Calculated properties

1. silver aluminium sulfide (space group P3m1, trigonal): GGA-PBEsol cell volume per atom 17.9 A^3/atom; vs measured: volume = 18.14 Å³/atom (diffraction)
2. Fe3Pt2PdNi6 (space group Pmm2), at 2.5 GPa: HSE06 DOS near E_F (about ±0.4 eV) 0.243 states/eV per atom, spin polarization near the Fermi level -19.15 %, maximum spin magnetic moment on a single atom 3.629 Bohr magnetons
3. HfMoVS6 (space group P312): vdW-DF-C09 cell volume per atom 18.0 A^3/atom
4. Ni4Rh5Zn (space group P4/mmm, tetragonal): GGA-PBEsol optical reflectance for 589 nm light 72.80 %, refractive index at 193 nm 1.069
5. BaLiSi (space group P63/mmc): GGA-PBEsol elastic tensor component C33 27.47 GPa, elastic tensor component C44 3.34 GPa, Poisson's ratio (Hill) 0.397, polycrystalline P-wave velocity 3.280 km/s, Debye temperature from elastic constants 151.5 K
6. Pt2S3Se5Sn2 (space group Pm, monoclinic): r2SCAN+rVV10 computed lowest direct bandgap 0.644 eV
7. Ir7Pb6Y4 (space group Im-3m, cubic), +1% axial strain along [001] at fixed cross-section: r2SCAN+SOC computed E_gap 0.00 eV
8. GeHf3O8 (space group Cmmm, orthorhombic): HSE06 computed lowest direct bandgap 2.831 eV
9. Al7AsSb6 (space group I-4m2, tetragonal): PET-OMAD-S (machine-learned potential) B_0 53 GPa
10. Al2AsIn4P3Sb2 (space group R3, rhombohedral), under biaxial strain of -0.75% in the (10-10) plane: vdW-DF2 cell volume per atom 29.7 A^3/atom
11. ZrTaW2C4 (space group C2/m), at 3 GPa: LDA DOS near E_F (about ±0.2 eV) 0.242 states/eV per atom
12. L12 PtNi3 (space group Pm-3m), +1% biaxial strain in the (111) plane: GGA-PBEsol DOS near E_F (about ±0.2 eV) 1.644 states/eV per atom, ⟨v_F⟩ 2.501 10⁵ m/s, spin polarization near the Fermi level -62.76 %, maximum spin magnetic moment on a single atom 0.691 Bohr magnetons, magneto-crystalline anisotropy energy per atom (positive values indicate an easy axis) 0.058 meV atom⁻¹, K_MCA (> 0 for an easy axis) 0.782 MJ/m³
13. CoFeSe3 (space group Cmc21, orthorhombic): LDA (remark: doubtful: it includes the strain energy of another functional's geometry) formation energy from the elements -0.29 eV per atom
14. C10H6Br2AgAt4N2 (space group P-1), at 1 GPa: HSE06+D3(BJ) computed E_gap 0.00 eV
15. C12H16CdN2S8 (space group C2/m): LDA (remark: doubtful) directionally averaged hole effective mass (harmonic mean) 2.877 m_e
16. Ni2Sn3 (space group P-3m1, trigonal): HSE06 computed E_gap 0.00 eV